Simulation summary

compound	space group	system	functional	result	experimental value
FeSc2Si2	C2/m, #12	double counting: fixed, kelvin: 600	PBEsol+DMFT at 600 K with a fixed double counting	minimum of the magnetic-ion character at the VBM and at the CBM (DMFT, 0 if gapless or if the gap is set by a wide band) 0.0 %; average long-lived magnetic moment of the Fe atoms from DMFT 0.4 μB	-
ordered In0.5Ga0.5I	Pmma, #51	-	rev-vdW-DF2	mass density 5.24 g/cm3; E_hull (compound itself excluded from the hull) 5 meV/atom	-
double perovskite YSr2SbO6	-	-	G0W0 with spin-orbit coupling	calculated E_gap 6.50 eV	-
RhSbTe	P213, #198	-	r2SCAN	formation enthalpy -0.56 eV atom⁻¹	-
Bi2YLi3	I-42d, #122	-	HSE06	calculated E_gap 1.62 eV	-
Ti3OS	Cmcm, #63	-	PBE	incompressibility 175 GPa	-
BaB2C4	Amm2, #38	-	r2SCAN	volume 13.4 Å^3/atom	-
InSc2Cl2F5	I4/mmm, #139	-	r2SCAN+rVV10	G 19 GPa; elastic modulus (E) 46 GPa	-
Ti2AgSi	P4/mmm	-	r2SCAN	calculated E_gap 0.00 eV	-
Ni7Th2	R-3m, #166	-	r2SCAN	mass density 11.17 g/cm3; E_hull (compound itself excluded from the hull) 0 meV/atom; cohesive energy Ec 5.32 eV atom⁻¹; electronic density of states at the Fermi level N(EF) 0.75 per eV per atom	-
CrSb3	Im-3, #204	-	r2SCAN	mass density 6.40 g/cm3; E_hull (compound itself excluded from the hull) 9 meV/atom; cohesive energy Ec 2.84 eV atom⁻¹; electronic density of states at the Fermi level N(EF) 0.06 per eV per atom	-
SmIr2P2	P3121	-	r2SCAN	formation enthalpy -1.08 eV atom⁻¹	-
EuHBr	P4/nmm, #129	-	r2SCAN	incompressibility 38 GPa	-
CsAlTi2O6	C2/m	-	r2SCAN+rVV10	G 39 GPa; elastic modulus (E) 102 GPa	-
GaZn2PN4	I-4, #82	-	r2SCAN	formation enthalpy -0.59 eV atom⁻¹	-
Cu3KSe2	C2/m, #12	-	HSE06	calculated smallest direct gap 1.07 eV	-
Sn5Bi2I10	R-3m, #166	-	r2SCAN+rVV10	calculated E_gap 0.44 eV	-
BePbF4	P21/m, #11	-	r2SCAN+rVV10	volume 14.0 Å^3/atom	BePbF4 (Pnma): volume 12.91 Å³/atom (diffraction)
Lu2CaO4	Pnma, #62	-	r2SCAN	formation enthalpy -3.65 eV atom⁻¹	-
CaH3N	P21/c, #14	-	r2SCAN	formation enthalpy -0.64 eV atom⁻¹	-
LaAsTe	Pnma, #62	-	r2SCAN+rVV10	formation enthalpy -1.52 eV atom⁻¹	-
In7Zr2Mg	P4/mmm, #123	-	r2SCAN	formation enthalpy -0.25 eV atom⁻¹	-
AgPd2Mg	I4/mmm, #139	-	r2SCAN	G 33 GPa; elastic modulus (E) 90 GPa	-
Mo2EuNaO8	C2/m, #12	-	r2SCAN	formation enthalpy -2.41 eV atom⁻¹	-
FeCoBi2O6	I4mm, #107	-	r2SCAN+U	calculated E_gap 2.00 eV	-
InPt2Na	Fm-3m, #225	-	r2SCAN	volume 17.0 Å^3/atom	-
TaHfLuO6	Cm, #8	-	r2SCANh	formation enthalpy -3.55 eV atom⁻¹	-
NbTiBaNaO6	F-43m, #216	-	r2SCAN	calculated smallest direct gap 2.08 eV	-
Zr2RbN3	P-3m1, #164	-	r2SCAN	volume 14.8 Å^3/atom	-
TaSrLi3O5	P-1, #2	-	HSE06	calculated smallest direct gap 6.03 eV	-
MgSiH2F8	P-1, #2	orbitals: F H Mg Si	r2SCAN+rVV10	calculated difference between the minimum direct gap and the fundamental band gap of the freestanding monolayer 0.00 eV; monolayer ionization potential 10.30 eV; vacuum level difference across the freestanding monolayer 0.00 eV; calculated bulk-to-monolayer band-gap widening 0.41 eV; net magnetic moment per unit area of a freestanding monolayer 0 μB per nm²	-
β-V2N	P-31m, #162	-	PBE	net spin moment 0.00 μB/atom	-